Calculated properties

yttrium scandium indium nitride YScIn2N4 [I4/mmm, No. 139], at 8 GPa / PET-OMAD-S (machine-learned potential) / atomic volume 12.2 Å3/atom
LiRuBr6 [R-3] / MS2 (remark: not the ground state; doubtful: it includes the strain energy of another functional's geometry) / formation energy per atom -0.59 eV/atom
lead tin zinc sulfide PbSn2ZnS4 [Cm, No. 8], (100) biaxial strain, ε = -3% / PBEsol (remark: doubtful) / ε_∞ (isotropic average) 13.49 / long-wavelength refractive index n_∞ averaged over polarisation directions 3.673
CrB-type YGe, (001) biaxial strain, ε = -1.6% / rSCAN / atomic volume 22.2 Å3/atom
intermetallic VPtAl2 [P4/mmm, No. 123] / r2SCAN+SOC / atomic volume 14.1 Å3/atom
francium rhodium fluoride Fr2RhF5 [P4/mmm, No. 123], (001) biaxial strain, ε = -1% / PBEsol / softest optical mode frequency at q = 0 (negative if unstable) -89.07 cm⁻¹
greenockite (CdS), uniaxial strain ∥ [1-100]: -1% / Stillinger-Weber (force field) / atomic volume 24.7 Å3/atom [lab value: unstrained CdS (P63mc): volume = 25.12 Å³/atom (diffraction)]
SrNb2Cu2 [I4/mmm] / r2SCAN+SOC / formation energy per atom 0.34 eV/atom